AlBNAs in R3m | PBEsol | atomic volume: 12.4 Å^3/atom
AlCu in P4/mmm, biaxially strained by +2.25% in the (001) plane | vdW-DF-cx | atomic volume: 13.6 Å^3/atom; vs experiment: unstrained AlCu (C2/m): volume = 14.03 Å³/atom (diffraction)
BaAl2SnO6 in R32 | SevenNet-l3i5+D3(BJ) (machine-learned potential) | atomic volume: 11.2 Å^3/atom
MgZnO2 in P3m1, biaxially strained by -1.5% in the (0001) plane | PET-OMAD-S (machine-learned potential) | atomic volume: 11.7 Å^3/atom
CV2 in P-3m1, biaxially strained by +2.25% in the (0001) plane | r²SCAN | atomic volume: 11.1 Å^3/atom; vs experiment: unstrained CV2 (Pbcn): volume = 10.99 Å³/atom (diffraction)
LaCuOSe in P4/nmm, -2% biaxial strain in the (110) plane | MACE-MPA-0 (machine-learned potential) | atomic volume: 18.0 Å^3/atom; vs experiment: unstrained LaCuOSe (P4/nmm): volume = 18.19 Å³/atom (diffraction)
In5P4As in I-4m2 | WC | atomic volume: 26.3 Å^3/atom
LiCa3MgB3N6 in R-3m, +1.2% biaxial strain in the (0001) plane | BLYP | atomic volume: 12.9 Å^3/atom
ZrTiO4 in Cm | PBEsol | atomic volume: 13.2 Å^3/atom
NiMn2S4 in Fd-3m | PBE | atomic volume: 15.8 Å^3/atom
Al3As2Sb in I-4m2, +0.75% strain applied along the [001] axis | r²SCAN | atomic volume: 25.0 Å^3/atom
Zr2CN in R-3m, biaxially strained by -1.5% in the (0001) plane | PET-OMAD-S (machine-learned potential) | atomic volume: 12.0 Å^3/atom
tausonite (SrTiO3), +1.5% strain applied along the [111] axis | PBE | atomic volume: 12.3 Å^3/atom; vs experiment: unstrained SrTiO3 (Pm-3m): volume = 11.91 Å³/atom (diffraction)
SrO2 in I4/mmm | r2SCAN+rVV10 | atomic volume: 13.7 Å^3/atom; vs experiment: volume = 13.76 Å³/atom (diffraction)
WMo4S10 in Cm, biaxially strained by +3% in the (100) plane | PBE+D3(BJ) | atomic volume: 18.1 Å^3/atom
CeB6 in Pm-3m, +1% strain applied along the [111] axis | SevenNet-l3i5 (machine-learned potential) | atomic volume: 10.0 Å^3/atom; vs experiment: unstrained CeB6 (Pm-3m): volume = 10.16 Å³/atom (338 K, diffraction)
PX-phase PbTiO3, biaxially strained by +2% in the (110) plane | PBEsol | atomic volume: 14.9 Å^3/atom; vs experiment: unstrained PbTiO3 (I4/m): volume = 14.65 Å³/atom (293 K, diffraction)
PbTi2ZrO6 in R32 | CHGNet 0.3.0 (machine-learned potential) | atomic volume: 12.2 Å^3/atom
Tl2Ga2SbBi3 in Pm, -2.4% biaxial strain in the (001) plane | PBEsol | atomic volume: 27.7 Å^3/atom
Al8SeS7 in P3m1, at 0.5 GPa | PET-OMat-S+D3(BJ) (machine-learned potential) | atomic volume: 21.4 Å^3/atom
InGaSb2 in Ima2 | PBE | atomic volume: 33.3 Å^3/atom
NiPb3P4 in I-42m, biaxially strained by +1% in the (100) plane | LDA | atomic volume: 23.7 Å^3/atom
TaWCSi in C2/m, biaxially strained by +1.2% in the (001) plane | PBEsol | atomic volume: 13.1 Å^3/atom
AuGaBi2 in P3m1 | PET-OMat-S (machine-learned potential) | atomic volume: 33.6 Å^3/atom
AlBN2 in Cm, at 12 GPa | rev-vdW-DF2 | atomic volume: 8.8 Å^3/atom
HfW2VN2 in P4mm, at 6 GPa | PET-OMat-S (machine-learned potential) | atomic volume: 12.0 Å^3/atom
Pt3Cu3Al2 in R-3m | EAM (force field) (remark: doubtful: it relaxed to a cell whose proportions differ from the given one's by over 8%) | atomic volume: 13.6 Å^3/atom
GeSiO4 in I-4 | rigid-ion Morse (force field) (remark: doubtful) | atomic volume: 18.9 Å^3/atom
CdSnSiGeO7 in P1, -1.2% uniaxial strain along [010] | r²SCAN | atomic volume: 12.5 Å^3/atom
CdO in P4/nmm | rVV10 | atomic volume: 14.7 Å^3/atom; vs experiment: CdO (Fm-3m): volume = 12.95 Å³/atom (diffraction)
SnSiO4 in P2, +0.8% biaxial strain in the (100) plane | PBE+D3(BJ) | atomic volume: 13.9 Å^3/atom
CaIn2 in P63/mmc, +0.5% biaxial strain in the (10-10) plane | PET-OMat-S (machine-learned potential) | atomic volume: 28.0 Å^3/atom